MoCoB (Pnma): theory against experiment

Volume: expt.: 10.26 Å³/atom (diffraction); 10.39 Å³/atom (diffraction) | calculated: DFT-PBEsol 9.96 Å³/atom; PET-MAD-S 1.6 (machine-learned potential) 10.06 Å³/atom; LAK 10.39 Å³/atom; DFT-PBE 10.24 Å³/atom; r2SCAN+rVV10 10.01 Å³/atom; DFT (r2SCAN) 10.06 Å³/atom